DFT results

Compound & Space group & Case & Theory & Result & experimental value \\
\hline
calcite-type indium orthoborate & - & - & DFT (PBEsol) & crystal density 5.484 g/cc; average nearest-neighbor distance 1.540 angstrom; a-axis lattice constant 4.856 angstrom; unit cell dimension c 15.45 angstrom; mean bond length at the In site for 6-fold coordination 2.171 angstrom & a = 4.818, c = 15.429 Å (X-ray diffraction at ambient conditions) \\
TiSnO4 & Cmmm & 1 + 1 superlattice & DFT (PBE) & crystal density 5.503 g/cc; average nearest-neighbor distance 2.001 angstrom; a-axis lattice constant 6.695 angstrom; b-axis length 6.719 angstrom; unit cell dimension c 3.093 angstrom; mean bond length at the Sn site for 6-fold coordination 2.075 angstrom & - \\
Cr2VNbTi2N6 & #156 & m/n superlattice, m = 1, n = 1 & DFT (PBEsol) & crystal density 6.487 g/cc; average nearest-neighbor distance 2.068 angstrom; a-axis lattice constant 2.972 angstrom; unit cell dimension c 14.31 angstrom; mean bond length at the Nb site for 6-fold coordination 2.173 angstrom; mean bond length at the V site for 6-fold coordination 2.071 angstrom & - \\
Pb2Sn2Se2TeS & #123 & m/n superlattice, m = 2, n = 2 & DFT (PBE) & crystal density 6.818 g/cc; average nearest-neighbor distance 3.016 angstrom; a-axis lattice constant 4.374 angstrom; unit cell dimension c 24.68 angstrom; mean bond length at the Te site for 6-fold coordination 3.137 angstrom; mean bond length at the S site for 6-fold coordination 3.045 angstrom & - \\